Computed values

WC gives HfAg2Au in I4/mmm a formation energy per atom of -0.17 eV per atom.
optB88-vdW gives MoB3 in R-3m a formation energy per atom of -0.31 eV per atom.
HISS+SOC gives LuScZnIn in I4/mmm, No. 139 (biaxial ε$_{∥}$ = +1.5%, (110) plane) a near-Fermi-level density of states (DOS, window half-width ≈ 0.2 eV) of 0.489 states/eV per atom, a ΔE vs. the undeformed cell of 2.473 meV per atom and a ⟨σ$_{∥}$⟩ (tension positive) of 1.279 GPa.
r²SCAN predicts that Cu3Au-type TiIr$_{3}$ (external pressure of 2 GPa) has an average volume per atom of 14.2 A^3/atom. Measurements on TiIr3 (Pm-3m) at ambient pressure find a volume of 14.36 Å³/atom (diffraction).